Formula, Space group, Case, Functional, Result, measured
rhombohedral Al₅N₂P₂Sb, R3m, [112̄0] axis strained uniaxially by +2.25%, DFT (r2SCAN), "density of states within about 0.2 eV of the Fermi level 0.159 states/eV per atom; uniaxial stress, positive in tension 1.691 GPa", -
Ti3Ta3Al2C4, P3m1, -, PET-MAD-S 1.6 (machine-learned potential), elastic constant C44 137.2 GPa; Poisson's ratio (Hill average) 0.189; longitudinal speed of sound in a polycrystal 6.007 km/s; transverse speed of sound in a polycrystal 3.721 km/s; elastic Debye temperature 520.9 K, -
trigonal Ca₃Cu₂Zn₂P₄, P3̄m1, -, DFT (PBEsol), volume 18 Å³ per atom, volume = 18.71 Å³/atom (diffraction)
cubic Tl₂NaRhF₆, Fm3̄m, -, HSE06@PBE, calculated smallest direct gap 3.965 eV, -
trigonal GaAl₂NP₂, P3m1, (0001)-plane biaxial strain: +0.5%, hybrid DFT (HSE06), "energy relative to the unstrained cell 0.267 meV/atom; mean in-plane stress, positive in tension 0.785 GPa", -
trigonal BiSBr (bismuth sulfobromide), P3m1, -, r²SCAN+D3(BJ), energy of formation -0.7 eV per atom, "BiSBr (Pnma): formation enthalpy = -168.2 kJ/mol (powder, 298 K, decomposition pressure measurements)"
hexagonal LaCuO₂, P6₃/mmc, (0001)-plane biaxial strain: +1%, DFT (r2SCAN), lowest optical phonon at the zone centre (negative if imaginary) 34.35 cm⁻¹; mean lattice thermal conductivity at 300 K 11.68 W/(m K); lattice thermal conductivity across the c axis at 300 K 10.97 W/(m K); lattice thermal conductivity along the c axis at 300 K 13.09 W/(m K); mean lattice thermal conductivity at 300 K with a single isotope of each element 11.72 W/(m K), -
tetragonal BaLa₂ZnTe₅, I4/mcm, -, SG4, volume 32 Å³ per atom, -